Formula & Symmetry & experiment & Theory & ΔH$_f$ [eV per atom] \\
\hline
IrGe & Pnma & formation enthalpy -66.21 kJ/mol (direct synthesis calorimetry) & DFT (LDA) & -0.33 \\